DFT results

CuMo8 (space group I4/mmm), +0.5% strain applied along the [110] axis / HSE / average volume per atom: 15.1 Å^3/atom
Zr4CdC2As (space group P-6m2) / r²SCAN (remark: doubtful) / average volume per atom: 17.5 Å^3/atom
Ti3Ru4Ni2Al3 (space group P-3m1) / GGA-PBEsol / average volume per atom: 13.3 Å^3/atom
Nb5Cr (space group Cmmm) / optB88-vdW / average volume per atom: 17.0 Å^3/atom
1T-VS2 (space group P-3m1) / r²SCAN+D3(BJ) / average volume per atom: 16.8 Å^3/atom
C20H8Cl4N2 (space group P21/c), pressure: 1 GPa / rVV10 / average volume per atom: 10.9 Å^3/atom [lab value: C20H8Cl4N2 (P21/c) at ambient pressure: volume 11.88 Å³/atom (150 K, diffraction)]
boron monosulfide (space group Fmm2) / rev-vdW-DF2 / average volume per atom: 13.8 Å^3/atom
IrSn (space group Cmcm) / PET-OMAD-S (machine-learned potential) / average volume per atom: 19.2 Å^3/atom [lab value: IrSn (P63/mmc): volume 19.05 Å³/atom (diffraction)]
L10 CoPt (space group P4/mmm) / r²SCAN / average volume per atom: 13.3 Å^3/atom [lab value: volume 13.34 Å³/atom (diffraction)]
HfNbCrN3 (space group C2) / r²SCAN / average volume per atom: 10.6 Å^3/atom
Pb2SnSTe2 (space group I4/mmm), pressure: 3 GPa / HSE / average volume per atom: 29.7 Å^3/atom
Ta2NbMo3 (space group I4/mmm), I4/mmm ordering, 67% unlike pairs / r²SCAN / average volume per atom: 16.7 Å^3/atom
InAl3As3P (space group Amm2) / HSE / average volume per atom: 23.5 Å^3/atom
Mn2CoSi (space group F-43m) / GGA-PBEsol / average volume per atom: 10.7 Å^3/atom
LiHfNO (space group Pmmn) / MACE-MPA-0 (machine-learned potential) / average volume per atom: 10.8 Å^3/atom
Zr2VN3 (space group Immm), +1% strain applied along the [100] axis / SevenNet-0 (machine-learned potential) / average volume per atom: 11.3 Å^3/atom
Ti2Fe3Co2 (space group Cm) / r²SCAN (remark: doubtful) / average volume per atom: 12.7 Å^3/atom
chromic chloride (space group Pm-3m) / GGA-PBEsol (remark: not the ground state) / average volume per atom: 25.2 Å^3/atom [lab value: CrCl3 (P3212): volume 22.60 Å³/atom (diffraction)]
Hf3Ti3Ni4Zn2 (space group I4/mmm), I4/mmm ordering, 100% unlike pairs / GGA-PBEsol / average volume per atom: 14.9 Å^3/atom
Na2LiNiH6 (space group Fm-3m), pressure: 9 GPa / GGA-PBEsol / average volume per atom: 7.5 Å^3/atom
W2MoGe2Si4 (space group Fmm2) / rev-vdW-DF2 / average volume per atom: 14.3 Å^3/atom
CaCePd2As2 (space group P-3m1) / MACE-MPA-0 (machine-learned potential) / average volume per atom: 21.2 Å^3/atom
Mn3Sn (space group P63/mmc) / GGA-PBEsol / average volume per atom: 13.2 Å^3/atom
Ca2HfTiO6 (space group I4/m), pressure: 1.5 GPa / PET-MAD-S 1.6+D3(BJ) (machine-learned potential) / average volume per atom: 11.8 Å^3/atom
Sc3InN4 (space group C2/c), +1.5% equibiaxial strain in (001) / r²SCAN / average volume per atom: 12.1 Å^3/atom
Y3PBi2 (space group P-3m1) / r²SCAN / average volume per atom: 28.4 Å^3/atom
In2B2NAs3 (space group Amm2), pressure: 9 GPa / GGA-PBEsol / average volume per atom: 15.6 Å^3/atom
Ag7Cd (space group Fmmm) / LDA / average volume per atom: 16.3 Å^3/atom
CoPd3Ni3 (space group R3m) / EAM (force field) / average volume per atom: 12.9 Å^3/atom
silver sesquioxide (space group Fdd2), -1% equibiaxial strain in (100) / r²SCAN / average volume per atom: 12.3 Å^3/atom [lab value: unstrained Ag2O3 (Fdd2): volume 12.36 Å³/atom (diffraction)]
Ta7Pd6 (space group R-3m) / r²SCAN / average volume per atom: 16.5 Å^3/atom
xenon(IV) fluoride (space group I4/m) / rVV10 / average volume per atom: 15.7 Å^3/atom